CHGNet 0.3.0 (machine-learned potential) run on ZnPbTi4N2 (P-6m2) finished: V/N = 14.4 Å^3/atom
MACE-MPA-0 (machine-learned potential) run on cubic ThRhP (F4̄3m) finished: V/N = 21.4 Å^3/atom
GGA-PBEsol run on hexagonal Mn₄ZnGaN₂ (P6̄m2) finished: V/N = 10.5 Å^3/atom
SevenNet-0 (machine-learned potential) run on tetragonal MgTaPt₆ (P4/mmm) finished: V/N = 15.8 Å^3/atom
GGA-PBEsol run on orthorhombic NbGe (Immm), -0.75% [100] uniaxial strain finished: V/N = 17.1 Å^3/atom
r²SCAN run on tetragonal La₂Fe₂O₃S₂ (I4/mmm) finished: V/N = 16.2 Å^3/atom
r²SCAN run on PtRu (R-3m) finished: V/N = 14.4 Å^3/atom
HSE run on L12 Ni₃In finished: V/N = 12.9 Å^3/atom
GGA-PBEsol run on trigonal Li₂ThBi₂ (P3̄m1) finished: V/N = 27.6 Å^3/atom
GGA-PBEsol run on triclinic Pd₄Ge (P1̄) finished: V/N = 14.6 Å^3/atom
PET-MAD-S 1.6 (machine-learned potential) run on monoclinic MgAgInTe₃ (Cm) finished: V/N = 33.9 Å^3/atom
r2SCAN+rVV10 run on NiAlCl6 (C2/m), +4.5% biaxial strain in the (100) plane finished: V/N = 22.7 Å^3/atom
r2SCAN+D3(BJ) run on triclinic CuS₂C₂O₆F₆ (P1̄) finished: V/N = 12.2 Å^3/atom [measured: volume 13.02 Å³/atom (diffraction)]
PET-OMat-S (machine-learned potential) run on trigonal KNiO₆I (P312), +1.2% [0001] uniaxial strain finished: V/N = 15.1 Å^3/atom
OFR2 run on Rh3Ga (Fm-3m) finished: V/N = 13.9 Å^3/atom
GGA-PBEsol run on orthorhombic Ru₃Pd₃Al₅In (Cmm2) finished: V/N = 14.1 Å^3/atom